| formula | space group | case | experiment | theory | remark | result |
|---|---|---|---|---|---|---|
| ZrTi$_{2}$Si$_{2}$ | #127 | uniaxial strain ∥ [001]: -3% | - | PBEsol | - | V/N 16 Å3/atom |
| ordered Mg$_{0.25}$Cd$_{0.75}$Te | #160 | - | - | r2SCAN | - | V/N 35 Å3/atom |
| bismuthinite (bismuth(III) sulfide) | - | uniaxial strain ∥ [001]: -3% | Bi2S3 (Pnma): a = 11.316, b = 3.971, c = 11.178 Å (diffraction, on the paper's own axes); unstrained Bi2S3 (bismuthinite, Pnma): density = 6.78 g/cm³ (natural mineral) | r2SCAN+D3(BJ) | - | unit cell dimension a 11.47 angstrom; unit cell dimension b 4.011 angstrom; lattice parameter c 10.74 angstrom; ρ 6.915 g/cm³; average nearest-neighbor distance 2.666 angstrom; minimum first-shell distance around Bi 2.621 angstrom |
| Nd$_{2}$Ni$_{4}$AlSi$_{3}$ | #115 | - | - | PET-OMat-S (machine-learned potential) | - | lowest Γ-point phonon frequency excluding acoustic modes (imaginary reported as negative) 93.33 1/cm |
| MgCd$_{3}$Se$_{3}$Te | #25 | (001) biaxial strain, ε = -0.5% | - | SOGGA | - | D(E) averaged from about 0.2 eV below to about 0.2 eV above E$_{F}$ 0.194 states/eV per atom; strain-induced change in total energy 0.500 meV/atom; avg. in-plane stress (+ = tension) -0.583 GPa |
| Cu$_{4}$GaGe$_{3}$ | #146 | - | - | SevenNet-l3i5 (machine-learned potential) | - | V/N 15 Å3/atom |
| CBr$_{2}$OS | #14 | - | - | rVV10 | doubtful | electron effective mass m* 2.53 m₀ |
| ordered In$_{0.5}$Al$_{0.5}$Cl$_{3}$ | #5 | under uniaxial strain of +1.5% in the [100] direction, other dimensions fixed | - | r2SCAN+D3(BJ) | - | photon energy at which the absorption coefficient reaches 10 μm⁻¹ 4.723 eV; reflectance R at λ = 589 nm 9.292 %; real refractive index (589 nm) 1.877; extinction coefficient κ (λ = 589 nm) 0.000; real refractive index (193 nm) 2.089; extinction coefficient κ (λ = 193 nm) 0.238 |